Benchmark for C6H14Cl2CuN6O4 (P21/c)

Volume
- calculated, r2SCAN+rVV10: 9.44 Å³/atom
- measured: 9.93 Å³/atom (293 K, diffraction)